Simulation summary

Ba3B2Ti3O12 (P-62m), +1.6% biaxial strain in the (0001) plane | DFT-r2SCAN | volume per atom 13.0 Å^3/atom [experiment: unstrained Ba3B2Ti3O12 (P-62m): volume = 13.03 Å³/atom (diffraction)]
barium strontium scandium oxide Ba2SrSc4O9 (R-3m, No. 166) | TM | volume per atom 14.3 Å^3/atom
Ba2GeTe4 (P2_1/m, No. 11) | DFT-PBEsol | volume per atom 36.5 Å^3/atom
AlB3As4 (R3m, No. 160), at 8 GPa | MACE-MPA-0 (machine-learned potential) | volume per atom 14.9 Å^3/atom
NaBC (P6_3/mmc, No. 194), -1.5% biaxial strain in the (0001) plane | DFT-r2SCAN | volume per atom 9.2 Å^3/atom
sodium calcium mercury antimonide NaCaHgSb (F-43m, No. 216) | PBEsol+D3 | volume per atom 25.6 Å^3/atom
ordered Sn0.25Si0.25Ge0.5 (Pmm2, No. 25), -0.8% uniaxial strain along [100] | PET-OMat-S (machine-learned potential) | volume per atom 25.8 Å^3/atom
hafnium tantalum boride HfTaB4 (P6/mmm, No. 191) | DFT-PBEsol | volume per atom 9.3 Å^3/atom